Simulation summary

Formula; Space group; Theory; Bulk modulus B0 [GPa]; measured
MgAl2SiN4; Pc; r²SCAN+rVV10; 201; -
NiCu2Al3; R3m; DFT-r2SCAN; 131; -
ZrTiN2; P63/mmc; DFT-r2SCAN; 260; -
Ni2GaGe2; P-3m1; DFT-r2SCAN; 124; -
Y6TiV5O24; I-4m2; r²SCAN+U; 138; -
AuAlS2; R-3m; r²SCAN+rVV10; 91; -
titanite-type CaSi2O5; C2/c; DFT-r2SCAN; 181; bulk modulus 178.2 GPa (single crystal, single-crystal X-ray diffraction to 5.9 GPa)
Co3Ir2Ga4Al; C2/m; DFT-r2SCAN; 201; -
Cd5Ga6O14; Cmc21; DFT-r2SCAN; 115; -
Ba3AgN; Pm-3m; DFT-PBEsol; 32; -
In14Hf7Zr13N30; Pm; DFT-r2SCAN; 123; -
1:2 ordered perovskite Ba3CoTa2O9; -; r²SCAN+U; 152; -
ZnSc3GaAl2O10; C2/c; DFT-r2SCAN; 174; -
ScHfRu2; Fm-3m; DFT-r2SCAN; 185; -
InZr2N3; R-3m; DFT-r2SCAN; 159; -
half-Heusler LuPtSb; -; DFT-r2SCAN; 115; -
NaLa6O9; R-3m; DFT-r2SCAN; 82; -
TmMg2SbN4; P2/c; r²SCAN+rVV10; 177; -
YAuO2; R-3m; DFT-r2SCAN; 125; -
Li4Ge; I4/m; r²SCAN+rVV10; 29; -
ThTe2; Pnma; DFT-r2SCAN; 41; -
Ac3AlTe6; Cmc21; DFT-r2SCAN; 36; -
CsIn4As3Se2; P42/mmc; r²SCAN+rVV10; 42; -
BaTi8Sn7O24; R3; DFT-r2SCAN; 36; -